Computed values

## PtNiGeSi [Pmn21]
PET-OMat-S (machine-learned potential) results
remark: without LO-TO splitting
highest optical phonon frequency at Γ: 350 cm^-1

## TiNbSi4 [F222, #22]
PW91 results
DOS near E_F (about ±0.2 eV): 0.257 states/eV per atom

## Hf3Si2 [P4/mbm, #127], zirconium incorporated on the hafnium sublattice (6-fold site), 8.33% Zr
TPSS results
DOS near E_F (about ±0.4 eV): 0.678 states/eV per atom

## Ge2BiSbTe5 [Cm], (010) surface, 9.1 Å film
DFT (PBE) results
vacuum work function: 4.4 eV

## SrGaAl2Si [P-3m1, #164], gold incorporated on the gallium sublattice, 1 in 8
PW91 results
DOS near E_F (about ±0.4 eV): 0.335 states/eV per atom

## CoCu3Al2 [R-3m, #166], (11-20) facet, 3.9 Å film
DFT (PBEsol) results
remark: doubtful
DOS spin polarization near E_F: -43.01 %

## ordered Si0.5Ge0.25Sn0.25 [P3m1, #156], neutral silicon vacancy (next to 1 Si and 3 Sn), 36-atom cell, from the pure elements
DFT (PBEsol) results
ΔE_f: 1.2 eV

## In3GaAs4 [Cm], (010) surface, 4.2 Å film
DFT (PBEsol) results
calculated direct band gap: 1.649 eV
experimental value: bulk In0.75Ga0.25As (alloy, F-43m): band gap 0.57 eV (12 K, band-to-band photoluminescence peak)

## Al5BN6 [R3], Fe substituting for Al (site 3 of 3), 1 in 20
DFT (PBEsol) results
total spin moment per cell: 5.001 μ_B
maximum atom-resolved spin moment: 3.659 μ_B

## NbSnSeS3 [Pm, #6], two-dimensional (2D) nanosheet, 1 layer
DFT-LDA results
vacuum work function: 5.7 eV

## ordered Mg0.2Cd0.8S0.8Te0.2 [I-4m2, #119], (100) facet, 8.6 Å film
DFT (PBE) results
calculated direct band gap: 1.141 eV

## HfPtS2Se2 [Pm, #6]
r²SCAN+D3(BJ) results
hole effective mass m_h* harmonically averaged over directions: 1.034 m₀